## ScNbS4 (I-4m2), at 3 GPa
MACE-MPA-0 (machine-learned potential) results
volume: 21.1 Å³/atom

## In5PAs2Sb2 (R3m)
PBEsol results
volume: 30.1 Å³/atom

## Ge2BiSbTe5 (P1, no. 1)
PET-OMat-S (machine-learned potential) results
volume: 33.5 Å³/atom

## gold
PBE results
volume: 17.9 Å³/atom
experiment: volume 16.96 Å³/atom (diffraction)

## SiGe3 (P3m1, no. 156), -0.75% biaxial strain in the (0001) plane
LDA results
volume: 21.2 Å³/atom

## rock-salt HfB (Fm-3m)
vdW-DF-cx results
volume: 13.9 Å³/atom

## In3GaSb2P2 (Cmm2), at 3 GPa
PET-OMAD-S (machine-learned potential) results
volume: 26.9 Å³/atom

## SnGe5Si2 (R3m), at 3 GPa
GFN1-xTB (tight binding) results
volume: 23.7 Å³/atom

## hcp nickel, -1.6% uniaxial strain along [1-100]
PBEsol results
volume: 10.3 Å³/atom
experiment: unstrained Ni (Fm-3m): volume 10.94 Å³/atom (293 K, diffraction)

## Li2TaNbS6 (R3)
PBE results
volume: 19.5 Å³/atom

## SnGeSi4 (Imm2, no. 44)
GFN1-xTB (tight binding) results
volume: 23.9 Å³/atom

## SnGeSiN4 (Pm, no. 6), -3.6% biaxial strain in the (100) plane
PET-OMAD-S+D3(BJ) (machine-learned potential) results
volume: 12.2 Å³/atom

## shandite-type Co3Sn2S2, spins ferromagnetic
PBE results
volume: 15.8 Å³/atom
experiment: Co3Sn2S2 (R-3m): volume 15.54 Å³/atom (diffraction)

## Ir3Co7 (P3m1)
PBEsol results
remark: doubtful: the run may have ended in a false, metastable or unconverged electronic or spin state
volume: 11.7 Å³/atom

## Ga2PSb (R3m, no. 160), -2% biaxial strain in the (0001) plane
PET-MAD-S 1.6 (machine-learned potential) results
volume: 23.7 Å³/atom

## ZrTi3Si8 (C222, no. 21)
LDA results
volume: 14.2 Å³/atom

## ScIn2N3 (Cmc2_1, no. 36), -1% uniaxial strain along [001]
r²SCAN results
volume: 15.2 Å³/atom

## CoCu3 (Cmmm, no. 65), +1% uniaxial strain along [100]
SevenNet-0 (machine-learned potential) results
volume: 11.7 Å³/atom

## CSn5 (Imm2, no. 44), at 2 GPa
PBEsol results
volume: 26.4 Å³/atom

## Zr2Fe2AsI (R3m), at 5 GPa
PBE results
volume: 17.3 Å³/atom

## TeSeO6 (P6/mmm, no. 191)
LDA results
volume: 13.3 Å³/atom

## Fe3CoPdNi (Amm2, no. 38), -1.5% uniaxial strain along [001]
MACE-MPA-0 (machine-learned potential) results
volume: 12.3 Å³/atom

## AlP2N3 (C2/m, no. 12), +0.5% biaxial strain in the (001) plane
rev-vdW-DF2 results
volume: 12.3 Å³/atom

## BaSnZr2O6 (Amm2)
PBE results
volume: 15.1 Å³/atom